CrB-type scandium monosilicide, external pressure of 2.5 GPa by DFT (LDA) -> volume per atom 16.8 Å³/atom
Nb3Ru4Ir in I4/mmm by DFT-HSE06 -> volume per atom 15.1 Å³/atom
trigonal B3N2As in P3m1 by DFT-r2SCAN -> volume per atom 8.3 Å³/atom
Rb2YBiS4 in P2/m, at 4 GPa by PET-OMat-S (machine-learned potential) -> volume per atom 26.3 Å³/atom
hexagonal BaZnSi in P63/mmc by DFT-r2SCAN -> volume per atom 26.9 Å³/atom; vs experimental value: volume = 26.90 Å³/atom (diffraction)
rhombohedral BaRh2Cu in R-3m by rev-vdW-DF2 -> volume per atom 22.6 Å³/atom
triclinic Bi3SbGe2O10 in P1 by DFT-r2SCAN -> volume per atom 14.6 Å³/atom
tetragonal Hf2CuAs4 in P-4m2 by DFT (LDA) -> volume per atom 17.5 Å³/atom
monoclinic CuCdAlSe3 in Cm by r²SCAN+D3(BJ)-ATM -> volume per atom 23.5 Å³/atom
monoclinic SnHfO3 in P21/m by PET-OMat-S (machine-learned potential) -> volume per atom 14.7 Å³/atom
tetragonal LaOsSi3 in I4mm, (001) plane strained biaxially by -1% by SCAN+rVV10 -> volume per atom 17.8 Å³/atom
tetragonal ordered In0.2Al0.8Sb in I-4m2, (001) plane strained biaxially by -2.4% by DFT-r2SCAN -> volume per atom 29.7 Å³/atom
rhombohedral BiSb3Se4Te2 in R3m by DFT (LDA) -> volume per atom 27.7 Å³/atom
orthorhombic GaAl2N3 in Immm, [010] axis strained uniaxially by -0.8% by PET-MAD-S 1.6 (machine-learned potential) -> volume per atom 8.6 Å³/atom
orthorhombic Ca2Co4Si2GeSb in Amm2 by HISS -> volume per atom 15.8 Å³/atom
rhombohedral calcium dichloride in R-3m by PET-MAD-S 1.6+D3(BJ) (machine-learned potential) -> volume per atom 27.3 Å³/atom; vs experimental value: CaCl2 (Pnnm): volume = 28.09 Å³/atom (diffraction)